Calculated properties

Formula	Symmetry	Theory	Result	observed
monoclinic Ca₂ScRhO₆	P2₁/c, No. 14	DFT (r2SCAN)	Bader partial charge averaged over Ca sites 1.60 e; Bader partial charge averaged over Sc sites 2.07 e; Bader partial charge averaged over Rh sites 1.84 e; Bader partial charge averaged over O sites -1.19 e	-
tetragonal SmAuBi₂	P4/nmm, No. 129	r2SCAN+rVV10	ε1 at 633 nm -6.3; imaginary relative permittivity (2nk) at 633 nm 29	-
alpha-V₂O₅	-	r2SCAN+rVV10	main component Vzz of the EFG tensor at V 0.94 ×10²¹ V/m²; asymmetry parameter of the electric field gradient at V 0.10; magnitude of e²qQ/h at the V site 1.19 MHz; highest nuclear quadrupole resonance frequency of vanadium 0.254 MHz	field gradient asymmetry 0.04 (for V, by nuclear magnetic resonance, on a single crystal), quadrupole coupling 0.805 MHz (for V, for ⁵¹V, by nuclear magnetic resonance, on a single crystal)
hexagonal Y₃N₂S	P6₃/mmc, No. 194	DFT (r2SCAN)	volume 16.8 A^3/atom	-
orthorhombic Ti₂CuB₂	Cmmm, No. 65	DFT (r2SCAN)	ε1 at 633 nm 5.5; imaginary relative permittivity (2nk) at 633 nm 18	-
monoclinic Na₅PaO₅	C2/m, No. 12	DFT (r2SCAN)	splitting of the top two valence bands 0.07 eV	-
ThHTeBr	R3m	r2SCAN+rVV10 shifted to the HSE06 gap	optical absorption edge at 1 μm⁻¹ (direct transitions only) 2.80 eV; calculated absorption onset relative to the band gap 0.22 eV; optical absorption edge at 10 μm⁻¹ (direct transitions only) 2.82 eV; direct absorption coefficient at 589 nm 0.00 per μm; ideal solar cell efficiency for a 0.5 μm thick absorber with direct absorption only 6.5 %	-
triclinic C₄₀H₂₈O₂P₂	P1̄, No. 2	r2SCAN+rVV10	volume 10.0 A^3/atom	-